First-principles data

Ag2Cr3TaS8 [No. 10], neutral vacant Cr site (VCr) (site 1 of 2), supercell of 28 atoms / BLYP (remark: not the ground state) / total magnetic moment per cell 12 μ_B / maximum local spin moment 2.678 μ_B
NiCr2TiO6 [No. 146], Nb atom occupying a Ti lattice site (NbTi), 1 out of 4 / PBEsol / total magnetic moment per cell 17 μ_B / maximum local spin moment 2.484 μ_B
In6P3As2Sb [No. 1], neutral vacant In site (VIn) (site 6 of 6), 36-atom supercell, elemental reference states / WC (remark: doubtful: it includes the strain energy of another functional's geometry) / energy of formation 2.4 eV
wurtzite CdS [P63mc], Ti substituting for Cd, 25% Ti / PBEsol / total magnetic moment per cell 1.959 μ_B / maximum local spin moment 1.376 μ_B
cubic inverse perovskite Ca3GeO, Ba atom occupying a Ca lattice site (BaCa), 1 out of 21 / HSE06 / calculated maximum gap around the Fermi energy 0.360 eV / calculated occupied-unoccupied gap 0.360 eV; vs lab value: undoped Ca3GeO (Imma): band gap = 0.8 eV (powder, diffuse reflectance)
Y2Sc3In3N8 [No. 115], C atom occupying a N lattice site (CN) (next to 2 In, 2 Sc and 2 Y), 1 out of 16 / r²SCAN / a-axis length 4.698 Å / length of lattice vector c 9.292 Å / avg. dopant–NN distance (6 neighbors) 2.345 Å / atomic volume change ΔΩ/Ω_0 0.688 %
TiCu2F8 [P-3m1] / r2SCAN+SOC / maximum local spin moment 0.827 μ_B / largest magnitude of the atomic orbital moment μ_L 0.003 μ_B
KAsF6 [No. 12], (001) surface, 16.8 Å thick / HSE12 / ionization potential 11.8 eV
Hg2Zn3S5 [No. 44], (010) surface, 9.9 Å thick / GAM / ionization potential 5.7 eV
MnCo3 [No. 187], (11-20) surface, 7.3 Å thick / PBEsol (remark: doubtful) / γ_surf 3.1 J/m²
Ni4Bi2Sb2As3P [No. 1] / r²SCAN / mean bond length at the P site for 3-fold coordination 2.299 Å
CoNi5 [No. 123] / LDA (remark: doubtful: it includes the strain energy of another functional's geometry) / formation enthalpy 0.0 eV atom⁻¹